First-principles data

At the EAM (force field) level, aluminum shows a volume of 16.6 Å³/atom. Experimentally, it has a volume of 16.41 Å³/atom (diffraction).

According to PBE+D3(BJ), ZrCl3 (space group P63/mcm) (+0.75% uniaxial strain along [1-100]) has a volume of 26.2 Å³/atom. When unstrained ZrCl3 (C2/m) is measured, the volume is 40.84 Å³/atom (diffraction).